Computed values

| compound | symmetry | system | observed | theory | remark | result |
|---|---|---|---|---|---|---|
| hexagonal B2CaRu3 | P6/mmm | - | - | hybrid DFT (HSE06) | doubtful: it includes the strain energy of another functional's geometry | E_form -0.30 eV atom⁻¹ |
| trigonal Al2GaN3 | P-3m1 | shear strain of +3.6% between the [0001] and [1-100] directions | Al2GaN3 (alloy, P63mc): band gap 4.87 eV (film, optical transmittance and reflectance) | hybrid DFT (HSE06) | - | calculated direct band gap 5.308 eV |